First-principles data

[LDA] WPtS3Te (P3m1), neutral Pt-on-W antisite, 24-atom cell: density of states within about 0.4 eV of the Fermi energy = 0.622 states/eV per atom
[PBE] Fe5PtNi4 (No. 47): average volume per atom = 11.9 Å³/atom
[PBE] RhPt(11-20) surface (No. 166), 9.5 Å slab: work function Φ = 4.92 eV
[r2SCAN] Ag3Cd(0001) surface (No. 194), 4.8 Å slab (remark: doubtful): density of states within about 0.2 eV of the Fermi energy = 0.401 states/eV per atom
[PBEsol] PtCoOSe (No. 160) (remark: doubtful): density of states within about 0.2 eV of the Fermi energy = 0.415 states/eV per atom
[r2SCAN+D3(BJ)] MoSeTe (No. 164), isolated sheet, 2-layer stack: electron effective mass m* = 0.61 m₀
[PBEsol] Fe7Ru (No. 229): density of states within about 0.4 eV of the Fermi energy = 0.970 states/eV per atom, spin polarization around the Fermi energy = 30.83 %, highest spin magnetic moment among all atomic sites = 2.315 μB
[MACE-MPA-0 (machine-learned potential)] body-centered tetragonal In (remark: doubtful): average volume per atom = 27.2 Å³/atom; vs measured: volume = 26.02 Å³/atom (diffraction)
[PBE] ZnSiN2 (No. 156): average volume per atom = 10.8 Å³/atom
[LDA] K2S(111) surface (No. 225), 4.3 Å slab: calculated direct band gap = 2.665 eV
[PBE] Bi3AlO6 (R3), Sn substituting for Bi (site 3 of 3), 1 in 9: calculated widest gap in the density of states around EF = 1.078 eV, calculated HOMO-LUMO energy gap ΔEHL = 0.385 eV
[PBE] Ti2AlN MAX phase, neutral C at an interstitial site (C_i), vs. pure elements, 32 atoms/cell: E_f = 1.50 eV
[PBEsol] TaSi2, (0001)-cut slab, approximately 9 Å thick: density of states within about 0.2 eV of the Fermi energy = 0.767 states/eV per atom
[PBEsol] Li2Ag4SnGe (No. 166): a = 4.547 angstrom, c-axis length = 22.31 angstrom
[PBE] Co2ZrSi2(100) surface (No. 139), 3.7 Å slab: density of states within about 0.2 eV of the Fermi energy = 0.901 states/eV per atom
[PBEsol] SnSi3C4 (No. 156), neutral Si on the C site (Si_C) (site 3 of 4), 32-atom supercell, -1.5% in-plane biaxial strain, (0001)-oriented in the ordered crystal's frame, pure-element reservoirs: E_f = 3.90 eV
[PBE0@PBE] wurtzite GaP (P63mc), (10-10) surface, 16.8 Å film: CBM depth below vacuum = 3.21 eV; vs measured: GaP (cubic, F-43m): electron affinity = 4 eV
[PBEsol] Ga2AlP3 (No. 156), neutral Ga monovacancy (V_Ga) (site 3 of 4), simulation box of 48 atoms (remark: doubtful: the moment doesn't fit the electron count, so bands are partly filled on this k-mesh): net spin magnetic moment per cell = 0.779 μB, highest spin magnetic moment among all atomic sites = 0.165 μB
[PBE] Zn2SSe(10-10) surface (No. 186), 3.4 Å slab: surface energy = 0.24 J/m²
[PBEsol] WMo2(001) surface (No. 139), 14.1 Å slab: mean nearest-neighbour (NN) spacing = 2.671 angstrom, slab thickness between the outermost nuclei = 12.28 angstrom, min. internuclear distance = 2.623 angstrom
[PBE] CoFe, (11-20) film, about 9 Å thick, with Mo for the outermost Fe (remark: doubtful): mean nearest-neighbour (NN) spacing = 2.408 angstrom, thickness excluding van der Waals radii = 7.744 angstrom, distance from a substituted site to the nearest host atom in the film = 2.420 angstrom
[PW91] Ge10SiCP12, sheet: ionisation energy = 5.72 eV
[PBE] ScTaO4 (No. 36) (remark: doubtful): electron effective mass m* = 2.17 m₀
[PBE+D3(BJ)] BeZn2S2Te(010) surface (No. 44), 3.9 Å slab (remark: doubtful: it includes the strain energy of another functional's geometry): surface energy = 0.52 J/m²
[HSEsol] SnPtS4, sheet: ionisation energy = 6.76 eV
[PBE] ZrCuSiAs (No. 129), neutral As on the Cu site (As_Cu), vs. pure elements, 32 atoms/cell (remark: doubtful: it includes the strain energy of another functional's geometry): E_f = 2.72 eV
[HSE06] orthorhombic CsPbBr3(010) surface (No. 62), 9.1 Å slab: calculated energy band gap = 4.13 eV
[BLYP] TaNbC2 (No. 187): density of states within about 0.4 eV of the Fermi energy = 0.749 states/eV per atom
[PBEsol] ScCoSi(010) surface (No. 62), 4.0 Å slab: density of states within about 0.2 eV of the Fermi energy = 0.913 states/eV per atom
[PBEsol+D3(BJ)] alpha-Ga2O3, neutral interstitial O (O_i), 40-atom cell, Ga-rich growth conditions (remark: doubtful: it includes the strain energy of another functional's geometry): E_f = 6.11 eV
[MACE-MPA-0 (machine-learned potential)] alpha-cristobalite SiO2: average volume per atom = 15.5 Å³/atom; vs measured: volume = 14.35 Å³/atom (diffraction)
[r2SCAN] NiPt(11-20) surface (No. 187), 6.7 Å slab (remark: doubtful: it includes the strain energy of another functional's geometry): surface energy = 1.95 J/m²